Calculated properties

| compound | symmetry | case | theory | mean atomic volume [Å^3/atom] | lab value |
|---|---|---|---|---|---|
| LiNa₃Se₂ | #115 | - | BEEF-vdW | 25.0 | - |
| Ba₂GeTe₂F₂ | #115 | - | PET-MAD-S 1.6 (machine-learned potential) | 29.1 | - |
| Zn₅MgS₄Te₂ | #8 | - | r2SCAN | 22.9 | - |
| Pt₃Co | #221 | - | LDA | 13.8 | volume = 14.06 Å³/atom (diffraction) |
| ScHfPtPd | F-43m | - | PBEsol | 17.6 | - |
| Al₂In₃P₂Sb₃ | #160 | - | HSE06 | 28.8 | - |
| Ga₃AlMg₂O₈ | #166 | - | PBEsol | 10.2 | - |
| YTlSSe | P-6m2 | -3.6% uniaxial strain along [0001] | r2SCAN | 27.2 | - |
| RhPt | #166 | - | LDA | 14.0 | - |
| SnHf₂As₃ | #115 | - | SCAN | 19.7 | - |
| Al₂CuAgSe₄ | #82 | under 4 GPa pressure | r2SCAN | 21.9 | - |
| PdMoHf₂ | #123 | - | rev-vdW-DF2 | 17.9 | - |